Computed values

TiSiC2 (P3m1), P3m1-type order, 38% pairs of dissimilar atoms by DFT-PBEsol -> average volume per atom 12 Å³ per atom
Mo3WS8 (Pmm2), -1.6% isotropic strain within the (010) plane by GFN1-xTB (tight binding) (remark: doubtful: it relaxed to a cell whose proportions differ from the given one's by over 8%) -> average volume per atom 17 Å³ per atom
VNiCu (Imm2), -3% uniaxial strain along [001] by DFT-PBEsol -> average volume per atom 11 Å³ per atom
Ir4Cd (R-3m), -1.5% isotropic strain within the (0001) plane by DFT-PBEsol -> average volume per atom 15 Å³ per atom
CaGa2ZrO6 (I-42m), at p = 5 GPa by rev-vdW-DF2 -> average volume per atom 11 Å³ per atom
C15 ZrZn2 by DFT-PBEsol -> average volume per atom 16 Å³ per atom; vs experiment: volume = 16.86 Å³/atom (diffraction)
rhombohedral Bi2Se3 (R-3m), +1% isotropic strain within the (0001) plane by PET-OMat-S+D3(BJ) (machine-learned potential) -> average volume per atom 29 Å³ per atom; vs experiment: unstrained Bi2Se3 (R-3m): volume = 28.38 Å³/atom (diffraction)
Si-I by DFT (LDA) -> average volume per atom 20 Å³ per atom; vs experiment: volume = 20.02 Å³/atom (diffraction)
double perovskite LiLa2TaO6, -1% isotropic strain within the (001) plane by DFT-PBEsol -> average volume per atom 13 Å³ per atom
D022 TaNi3 (I4/mmm) by DFT-PBE -> average volume per atom 12 Å³ per atom; vs experiment: volume = 12.26 Å³/atom (diffraction)
zinc-blende InAs (F-43m) by PET-OMat-S (machine-learned potential) -> average volume per atom 30 Å³ per atom; vs experiment: volume = 27.79 Å³/atom (diffraction)
Y2ScInN4 (I-4m2) by DFT-PBEsol -> average volume per atom 13 Å³ per atom